KRaBaPt (space group P3m1)
functional: r2SCAN+rVV10
mean atomic volume: 52.8 Å3/atom

tetragonal Li2CdSe2 (space group P-4m2)
functional: r2SCAN+rVV10
mean atomic volume: 21.9 Å3/atom

cubic SrCoO3
functional: r2SCAN+U
mean atomic volume: 11.2 Å3/atom
measured: volume 11.23 Å³/atom (diffraction)

Cu6GaAl (space group Pmm2)
functional: r2SCAN
mean atomic volume: 12.1 Å3/atom

hexagonal Ti4As5 (space group P-6m2)
functional: r2SCAN
mean atomic volume: 18.3 Å3/atom

LaNdPt2CdSnGe2 (space group Immm)
functional: PBEsol
mean atomic volume: 21.7 Å3/atom

antiperovskite La3InC
functional: PBE
mean atomic volume: 28.9 Å3/atom

monoclinic NbP2 (space group C2/m)
functional: r2SCAN
mean atomic volume: 16.1 Å3/atom

tetragonal Ce3Ni2B2N3 (space group I4/mmm)
functional: r2SCAN
mean atomic volume: 12.9 Å3/atom
measured: volume 13.01 Å³/atom (diffraction)

trigonal ReRhPd2Pt (space group P-3m1)
functional: r2SCAN
mean atomic volume: 14.7 Å3/atom

rhombohedral Ca3Pb2Bi2O12 (space group R-3)
functional: r2SCAN
mean atomic volume: 14.4 Å3/atom

monoclinic TiOF2 (space group C2)
functional: r2SCAN+rVV10
mean atomic volume: 12.3 Å3/atom

rhombohedral RbAgCl2 (space group R-3m)
functional: r2SCAN+rVV10
mean atomic volume: 40.0 Å3/atom

rhombohedral Cs3As2Cl9 (space group R3m)
functional: r2SCAN+rVV10
mean atomic volume: 29.4 Å3/atom

rock-salt ScC (space group Fm-3m)
functional: r2SCAN+rVV10
mean atomic volume: 12.7 Å3/atom

monoclinic Zn3S2Cl2 (space group Pm)
functional: r2SCAN
mean atomic volume: 22.3 Å3/atom